Simulation summary

We ran DFT (PBEsol) on Ni3In in Pm-3m and found that its E_form is -0.1 eV per atom. As measured, Ni3In (P63/mmc) has a formation enthalpy of -46.93 kJ/mol, or -0.1216 eV/atom (298.15 K, experimental value quoted from Schmid).
We ran r2SCAN meta-GGA on Hf2Sn in P63/mmc and found that its E_form is -0.3 eV per atom.
We ran r2SCAN meta-GGA on Co32Ge8Si24B in Cm, no. 8 (no spin) and found that its E_form is -0.3 eV per atom.
We ran r²SCANh on Sr7CaBi12O38 in R3, no. 146 and found that its E_form is -1.5 eV per atom.
When Ti3SnO8 in P2, no. 3 is calculated with r2SCAN meta-GGA, the E_form is -3.0 eV per atom.
We ran r2SCAN meta-GGA on CaPt4Si2 in Pnma, no. 62 and found that its E_form is -0.9 eV per atom.
We ran r2SCAN meta-GGA on Ca2Ir2Si in C2/c, no. 15 and found that its E_form is -0.8 eV per atom.
We ran r2SCAN meta-GGA on ScWTc2 in Fm-3m, no. 225 and found that its E_form is -0.2 eV per atom.